Computed values

Formula, Symmetry, System, expt., Theory, Result
ScAlSb2, No. 156, at 4 GPa, -, PBE, lattice parameter along the a axis 4.338 Å; c 7.506 Å; density 4.283 g/cm3; nearest-neighbor distance averaged over all atoms 2.668 Å; average distance from the Sb site to its 4 nearest neighbors 2.714 Å
GeC (germanium carbide), No. 6, +0.5% axial strain in the [100] direction, -, PBE, lattice parameter along the a axis 5.041 Å; b lattice parameter 2.812 Å; c 7.490 Å; density 5.556 g/cm3; nearest-neighbor distance averaged over all atoms 1.829 Å; d_min(Ge–first shell) 2.039 Å
Cs2TiPCl, No. 187, -, -, r2SCAN, lattice parameter along the a axis 4.297 Å; c 11.65 Å; density 3.389 g/cm3; nearest-neighbor distance averaged over all atoms 3.027 Å
HfGeSiN4, Cm, -, -, PBE, lattice parameter along the a axis 10.01 Å; b lattice parameter 6.090 Å; c 6.199 Å; density 6.982 g/cm3; nearest-neighbor distance averaged over all atoms 1.849 Å; lattice parameter β (conventional cell) 122.5 deg
Eu3Ge2Si3, P-62c, -, -, PBE+U, lattice parameter along the a axis 7.221 Å; c 8.924 Å
V2Mo4FeNi6, No. 166, -, -, PBE, lattice parameter along the a axis 4.725 Å; c 25.50 Å
Hf2Zr3TiN6, No. 8, +0.5% biaxial strain parallel to (001), -, PBEsol, lattice parameter along the a axis 10.58 Å; b lattice parameter 3.184 Å; c 8.973 Å; density 9.289 g/cm3; nearest-neighbor distance averaged over all atoms 2.212 Å; d_min(N–first shell) 2.184 Å
MgZnSn4O10, Amm2, -, -, r2SCAN, lattice parameter along the a axis 10.26 Å; b lattice parameter 3.944 Å; c 10.34 Å; density 5.752 g/cm3; nearest-neighbor distance averaged over all atoms 2.012 Å; d_min(Zn–first shell) 1.956 Å
SiCO4, No. 3, -2.4% biaxial strain parallel to (010), -, PBEsol, lattice parameter along the a axis 4.832 Å; b lattice parameter 4.452 Å; c 7.745 Å; density 3.113 g/cm3; nearest-neighbor distance averaged over all atoms 1.436 Å; d_min(C–first shell) 1.355 Å
Cd2Ga2O5, No. 164, at 2 GPa, -, rev-vdW-DF2, lattice parameter along the a axis 3.107 Å; c 12.47 Å; density 7.075 g/cm3; nearest-neighbor distance averaged over all atoms 2.126 Å; d_min(Ga–first shell) 1.922 Å; maximum first-shell bond length around gallium 1.922 Å
HfSiSe (hafnium silicon selenide), No. 129, -2% biaxial strain parallel to (001), "unstrained HfSiSe (P4/nmm): a = 3.63, c = 8.32 Å; unstrained HfSiSe (tetragonal, P4/nmm): density = 8.65 g/cm³ (X-ray density)", PBEsol, lattice parameter along the a axis 3.516 Å; c 8.367 Å; density 9.168 g/cm3; nearest-neighbor distance averaged over all atoms 2.630 Å; d_min(Se–first shell) 2.702 Å; maximum first-shell bond length around selenium 3.186 Å
ScSbGe2Te2, P4mm, -, -, PBEsol, lattice parameter along the a axis 3.914 Å; c 9.066 Å; density 6.781 g/cm3; nearest-neighbor distance averaged over all atoms 2.899 Å; d_min(Ge–first shell) 2.768 Å; maximum first-shell bond length around germanium 2.942 Å
CdSnSi2O6, C2/c, -, -, r2SCAN, lattice parameter along the a axis 10.66 Å; b lattice parameter 9.179 Å; c 5.440 Å; density 4.950 g/cm3; nearest-neighbor distance averaged over all atoms 1.749 Å; lattice parameter β (conventional cell) 105.0 deg
Ta3W2Ru5, No. 10, +2% biaxial strain parallel to (001), -, PBE, lattice parameter along the a axis 7.107 Å; b lattice parameter 3.061 Å; c 7.404 Å; density 14.74 g/cm3; nearest-neighbor distance averaged over all atoms 2.643 Å; d_min(Ru–first shell) 2.614 Å
BaPbSn2O6, No. 123, -, -, PBEsol, lattice parameter along the a axis 4.107 Å; c 8.204 Å; density 8.136 g/cm3; nearest-neighbor distance averaged over all atoms 2.216 Å; d_min(Sn–first shell) 2.029 Å; maximum first-shell bond length around tin 2.073 Å
Li2NdMnCu, No. 129, -, -, PBE, lattice parameter along the a axis 3.898 Å; c 12.49 Å